Computed values

At the r2SCAN meta-GGA level, orthorhombic cobalt monoboride (CoB) (Pnma) shows a melting temperature of 1882 K. Measurements on it find a melting point of 1733 K. At the GGA-PBEsol level, rock salt stannous telluride (at a pressure of 1.5 GPa) shows a melting temperature of 978.8 K. In the lab, SnTe (rock salt, Fm-3m) at ambient pressure shows a melting point of 804 °C. According to r2SCAN meta-GGA, lime (CaO) has a melting temperature of 2917 K. As measured, it has a melting point of 2898 °C (cubic). At the r2SCAN meta-GGA level, rock salt caesium chloride (Fm-3m) shows a melting temperature of 821.0 K. Measurements on it find a melting point of 918 K (NaCl type). At the r2SCAN meta-GGA level, matlockite (PbFCl) (P4/nmm) shows a melting temperature of 795.5 K. In the lab, it shows a melting point of 874 K. At the r2SCAN meta-GGA level, rutile MgF2 (P42/mnm) shows a melting temperature of 1549 K. When MgF2 (P42/mnm) is measured, the melting point is 1528 K (polycrystal, hot-pressed). According to r2SCAN meta-GGA, cubic sodium iodide (NaI) (Fm-3m) (at a pressure of 3 GPa) has a melting temperature of 1426 K. Experiment gives NaI (Fm-3m) at ambient pressure a melting point of 662 °C. At the r2SCAN meta-GGA level, rock salt lithium iodide (at a pressure of 1 GPa) shows a melting temperature of 901.5 K. As measured, LiI (cubic, Fm-3m) at ambient pressure has a melting point of 469 °C.